compound  symmetry  case  theory  remark  result  experimental value
alpha-LiAlO2  R-3m  -  GGA-PBEsol  -  C33 256.0 GPa; C44 65.11 GPa; Poisson's ratio (Hill) 0.208; aggregate compressional wave velocity VP 9.254 km s⁻¹; transverse wave speed cT in a polycrystalline solid 5.622 km s⁻¹; Debye temperature derived from elastic moduli 922.1 K  LiAlO2 (phase not stated): Debye temperature = 676 K (calorimetric, low-temperature heat capacity)
rock-salt TiN  Fm-3m, no. 225  +1.6% uniaxial strain along [111]  r²SCAN  -  phonon-induced electrical resistivity parallel to the basal plane at 300 K 17.47 μΩ cm; phonon-limited resistivity along the c axis at 300 K 18.22 μΩ cm; electron-phonon coupling parameter 0.780; electron mean free path at 300 K 3.552 nm  unstrained TiN (face-centred cubic, Fm-3m): resistivity = 21.7 μΩ cm
B3 AlSb  -  -  optB88-vdW  -  computed band-gap energy 1.24 eV  band gap = 1.6 eV (300 K)
rock-salt TaC  -  -  AM05  -  electronic DOS in a window of about ±0.2 eV centered on the Fermi energy 0.306 states/eV per atom; Fermi velocity averaged over the Fermi surface 9.860 10⁵ m/s; orientationally averaged unscreened plasma frequency 8.317 eV; (ρλ)_avg over directions 6.946 10⁻¹⁶ Ω m²  plasma energy = 7.9 eV (fit to optical phase data)
ZnGeN2  R-3m, no. 166  -1.2% biaxial strain in the (0001) plane  GGA-PBEsol  -  C13 103.7 GPa; C33 448.9 GPa; C44 59.07 GPa; elastic strain energy 5.198 meV per atom; average in-plane stress (tensile positive) -6.710 GPa; Poisson's ratio (Hill) 0.297  -
rock-salt YAs  Fm-3m  -1.5% biaxial strain in the (001) plane  GGA-PBEsol  -  intrinsic resistivity at 300 K 18.2 μΩ cm  -
zinc-blende AlAs  -  -  GW (G0W0 from PBE)  -  computed Eg^dir 2.959 eV  smallest direct gap = 3.14 eV (zincblende, 300 K, transmission)
zinc-blende CdS  F-43m, no. 216  -0.75% biaxial strain in the (111) plane  GLLB-SC  -  directional harmonic mean hole mass ⟨1/mh*⟩⁻¹ 0.380 m₀  unstrained CdS (phase not stated): hole mass = 0.8 m_e (weighted average)
MoNbTaC2  R3m, no. 160  on the lattice of TaVMoC2  GGA-PBEsol  -  electronic DOS in a window of about ±0.2 eV centered on the Fermi energy 0.443 states/eV per atom; orientationally averaged unscreened plasma frequency 6.017 eV; Drude plasma frequency for light polarized in the basal plane 5.591 eV; bare c-axis plasma frequency ωp,c 6.789 eV; (ρλ)_avg over directions 8.466 10⁻¹⁶ Ω m²; bulk resistivity × MFP, basal plane 9.269 10⁻¹⁶ Ω m²  -
rhombohedral NaN3  -  -1.6% biaxial strain in the (0001) plane  LDA  -  mean atomic volume 13.1 Å³ per atom  -
TiSiC2  R3m, no. 160  +1.5% biaxial strain in the (0001) plane, other dimensions held  GGA-PBEsol  -  nearest-neighbor distance averaged over all atoms 1.943 Å; shortest bond length from C to its first coordination sphere 1.910 Å; longest center-to-vertex distance in the C coordination polyhedron 2.077 Å  -
FeS2  Pa-3, no. 205  on the lattice of RuS2  GGA-PBE  doubtful  computed band-gap energy 0.54 eV  -